Simulation summary

ordered Mg0.5Zn0.5Se (space group P-4m2)
functional: optB88-vdW
harmonic average of the effective mass of holes over crystal directions: 0.323 mₑ

Cu6PtCo (space group P-6m2), +1.5% biaxial strain in the (0001) plane
functional: DFT (LDA)
density of states N(E) averaged over approximately EF ± 0.2 eV: 0.843 states/eV per atom
spin polarization near EF: -66.33 %
largest atomic spin magnetic moment: 1.465 μB

rhombohedral Sb2Se3
functional: PBE+D3(BJ)
Voigt–Reuss–Hill shear modulus: 26.40 GPa
Hill-averaged Young's modulus: 65.12 GPa
elastic constant C11: 93.91 GPa
elastic constant C12: 24.82 GPa
elastic constant C13: 25.01 GPa
elastic constant C33: 47.46 GPa

GaAu3In3Sb (space group R3m)
functional: DFT-PBEsol
remark: doubtful: it relaxed to a cell whose proportions differ from the given one's by over 8%
calculated Eg: 0.00 eV

Ru4NbTaTi2 (space group P4/mmm), +1% biaxial strain in the (001) plane
functional: PET-OMat-S (machine-learned potential)
atomic volume: 15.5 Å³ per atom

NbZrO4 (space group P4/mmm), +1.6% uniaxial strain along [001]
functional: DFT-PBE
calculated Eg: 0.00 eV

In6S7 (space group P21/m)
functional: HSE06@PBE
calculated minimum direct energy gap: 0.584 eV
measured: band gap 0.64 eV (single crystal, electrical conductivity and Hall coefficient against temperature)

Sr2TiPbO6 (space group P4/mmm)
functional: MACE-MPA-0 (machine-learned potential)
E_f: -2.49 eV per atom

Sn (space group P63/mmc)
functional: GFN1-xTB (tight binding)
atomic volume: 34.5 Å³ per atom
measured: Sn (I41/amd): volume 27.06 Å³/atom (298 K, diffraction)

Ge2SbGaTe5 (space group P3m1), -0.5% biaxial strain in the (0001) plane
functional: rev-vdW-DF2
length of lattice vector a: 4.174 Å
c-axis lattice parameter: 16.81 Å
mass density: 6.382 g/cm^3
mean distance to the closest neighbouring atom: 2.921 Å
minimum first-shell distance around Ga: 2.779 Å
d_max from Ga to its first coordination shell: 3.089 Å

MgCoO2 (space group Pmn21)
functional: MACE-MPA-0 (machine-learned potential)
remark: not the ground state
atomic volume: 12.7 Å³ per atom

S (space group P3121), +2.25% biaxial strain in the (0001) plane
functional: PBE+D3(BJ)
strain perpendicular to the (0001) plane: -0.351 %

HgSe (space group P3121), on the lattice of HgS
functional: DFT-PBEsol
mean distance to the closest neighbouring atom: 2.741 Å
mean distance between the selenium site and the 6 closest atoms: 2.741 Å

CdLi2SiSe4 (space group I-4)
functional: PET-MAD-S 1.6 (machine-learned potential)
remark: without LO-TO splitting
highest-frequency Γ mode without LO–TO splitting: 404 cm-1

ZnSiN2 (space group R3m), -2.4% biaxial strain in the (0001) plane
functional: DFT-PBEsol
calculated Eg: 0.83 eV

Ge2ScGaTe5 (space group P3m1), at 3 GPa
functional: DFT (LDA)
total DOS at the Fermi energy: 0.405 states/eV per atom

bcc In, at 1 GPa
functional: DFT-PBE
density of states N(E) averaged over approximately EF ± 0.4 eV: 0.472 states/eV per atom
relative enthalpy ΔH vs. the Pm-3m polymorph: -91.79 meV atom⁻¹

OsCs2Br6 (space group Fm-3m)
functional: DFT-PBEsol
magnetic moment: 0.22 μB per atom

MgGeF4 (space group Pmn21)
functional: rev-vdW-DF2
E_f: -2.79 eV per atom

FeNi (space group Fmmm), -1% uniaxial strain along [100]
functional: SevenNet-0 (machine-learned potential)
atomic volume: 11.2 Å³ per atom
measured: unstrained FeNi (P4/mmm): volume 11.49 Å³/atom (diffraction)

ordered Cs0.5Li0.5Te (space group P63/mmc), at 1.5 GPa
functional: rSCAN
atomic volume: 37.6 Å³ per atom

spinel MoNa2O4, +1% uniaxial strain along [001], other dimensions held
functional: rev-vdW-DF2
harmonic average of the effective mass of holes over crystal directions: 5.589 mₑ

ordered Ga0.75Al0.25As (space group P3m1), +0.5% biaxial strain in the (0001) plane
functional: GFN1-xTB (tight binding)
energy relative to the unstrained structure: 0.463 meV atom⁻¹
average of the two in-plane principal stresses (tension taken as positive): 0.614 GPa

In6As5N (space group P31m), -1.2% biaxial strain in the (0001) plane
functional: DFT (LDA)
atomic volume: 24.6 Å³ per atom

TaP (space group P-6m2)
functional: DFT-PBEsol
atomic volume: 15.5 Å³ per atom

B2 AlRh (space group Pm-3m), at 5 GPa
functional: DFT-PBE
density of states N(E) averaged over approximately EF ± 0.2 eV: 0.255 states/eV per atom
average Fermi velocity: 5.903 10⁵ m/s

palmierite-type Nb2Ba3O8, +5.4% shear strain between [0001] and [1-100]
functional: DFT-PBEsol
mean distance to the closest neighbouring atom: 2.024 Å
minimum first-shell distance around O: 1.835 Å
d_max from O to its first coordination shell: 1.852 Å

TaV2MoO6 (space group R3)
functional: DFT-PBEsol
remark: doubtful: it includes the strain energy of another functional's geometry
E_f: -2.20 eV per atom

ordered Hf0.5Zr0.5O2 (space group Cmmm), -2% biaxial strain in the (001) plane
functional: DFT-PBEsol
energy relative to the unstrained structure: 12.08 meV atom⁻¹
average of the two in-plane principal stresses (tension taken as positive): -7.568 GPa

ordered Ta0.5Nb0.5C (space group P-6)
functional: PET-OMAD-S (machine-learned potential)
remark: without LO-TO splitting
highest-frequency Γ mode without LO–TO splitting: 747 cm-1

NaGaSeTe (space group R3m)
functional: r2SCAN+D3(BJ)
remark: doubtful
atomic volume: 30.4 Å³ per atom

B3N2P (space group Cm), -1.2% uniaxial strain along [010]
functional: DFT-PBEsol
calculated Eg: 0.75 eV